[HSE06@PBE] orthorhombic Ca2ZrSnO6 (calcium zirconium tin oxide) (Pmm2): calculated smallest direct gap = 4.767 eV
[PBE0@PBE] wurtzite InP (P63mc), +1.2% uniaxial strain along [0001]: calculated smallest direct gap = 1.932 eV [experimental value: InP (P63mc): band gap 1.42 eV (nanostructure, 300 K, photoluminescence)]
[HSE06@PBE] HfZrO4 (Pmmn), +3% uniaxial strain along [010]: calculated smallest direct gap = 6.086 eV
[HSE06@PBE] rock salt TlBr (Fm-3m): calculated smallest direct gap = 2.502 eV [experimental value: TlBr (Pm-3m): smallest direct gap 3.02 eV]
[HSE06@PBE] Si3As3N (P63/m), -1.5% biaxial strain in the (0001) plane: calculated smallest direct gap = 1.757 eV
[revPBE] Al2PSb (R3m), -3% uniaxial strain along [0001]: calculated smallest direct gap = 0.376 eV
[HSE06@PBE] HfO2 (P42/nmc), +1.5% biaxial strain in the (001) plane: calculated smallest direct gap = 6.394 eV [experimental value: unstrained HfO2 (monoclinic, P21/c): smallest direct gap 5.61 eV (powder, 300 K, diffuse reflectance)]
[HSE06@PBE] wurtzite CdSe (P63mc): calculated smallest direct gap = 1.517 eV [experimental value: band gap 1.7 eV (300 K)]
[LDA] HfF2I2 (Cmmm), +1.6% uniaxial strain along [100]: calculated smallest direct gap = 1.471 eV
[AM05+SOC] rock-salt SrTe (Fm-3m), -1% uniaxial strain along [111]: calculated smallest direct gap = 2.234 eV [experimental value: unstrained SrTe (Fm-3m): smallest direct gap 3.6 eV (optical spectroscopy)]
[HSE06@PBE] monoclinic Hf2SiN4 (Cc): calculated smallest direct gap = 3.698 eV
[r2SCAN+D3(BJ)] AlN (aluminum nitride): calculated smallest direct gap = 4.860 eV [experimental value: band gap 6.2 eV (wurtzite, 298 K)]
[HSE06+D3(BJ)] monoclinic Sn3S4Se2 (Cm): calculated smallest direct gap = 1.651 eV
[HSE06@PBE] monoclinic Bi5Sb3Se12 (Pm): calculated smallest direct gap = 1.471 eV
[HSEsol] tetragonal BaTiO3, +2.4% uniaxial strain along [110]: calculated smallest direct gap = 3.375 eV [experimental value: unstrained BaTiO3 (tetragonal, P4mm): smallest direct gap 3.13 eV (single crystal, 298 K, from k^2 extrapolation, optical absorption edge)]
[LDA] tetragonal BiOBr, +2.4% biaxial strain in the (001) plane, other dimensions held: calculated smallest direct gap = 1.944 eV [experimental value: unstrained BiOBr (P4/nmm): smallest direct gap 3.0 eV (293 K, optical absorption)]